Band gap: theory against experiment

Ba2GdInSe5 (Cmc21): calculated: PBE0 2.75 eV; LDA 0.99 eV; HSE06 2.04 eV; PBE 1.13 eV; PBEsol 1.03 eV | measured: 2.24 eV (diffuse reflectance)
orthorhombic CsAgCl2: calculated: PBEsol 2.22 eV; GW (G0W0@r2SCAN) 4.59 eV; r²SCAN 2.82 eV; LDA 2.04 eV; PBE+D4 2.34 eV | measured: 4.17 eV (optical gap, powder, UV-vis spectrum)
AgIn5Te8 (P-42m): calculated: LDA 0.19 eV; HISS 1.35 eV; PBEsol 0.29 eV; r²SCAN 0.70 eV; HSE06 1.10 eV | measured: 1.11 eV (optical)
rock-salt ZrN (Fm-3m): calculated: PBE 0.00 eV; LDA 0.00 eV; HSEsol 0.00 eV; PBEsol 0.00 eV; PBE+D2 0.00 eV | measured: 0 eV (a metal, no gap)
CsGdHgSe3 (Cmcm): calculated: r²SCAN 1.85 eV; HSE06 2.35 eV; PBE 1.26 eV; r2SCAN, corrected for spin-orbit coupling 1.77 eV; PBEsol 1.35 eV | measured: 2.53 eV (orthorhombic, single crystal, (001) face); 2.54 eV (orthorhombic, single crystal, (010) face)
γ-AgI: calculated: LDA 1.06 eV; HSE06 2.50 eV; r²SCAN 1.82 eV; PBE 1.34 eV; PBE0 3.14 eV | measured: 2.8 eV (zincblende); 2.91 eV; 2.85 eV (γ)
TaTe4 (P4/mcc): calculated: HSE06 0.00 eV; TASK 0.00 eV; PBE 0.00 eV; HSE03 0.00 eV; r²SCAN 0.00 eV | measured: 0 eV (metallic, no gap)
V3In (Pm-3n): calculated: r²SCAN 0.00 eV; HSE06 0.00 eV; optB88-vdW 0.00 eV; PBEsol+SOC 0.00 eV; PBEsol 0.00 eV | measured: 0 eV (A15, a metal, no gap)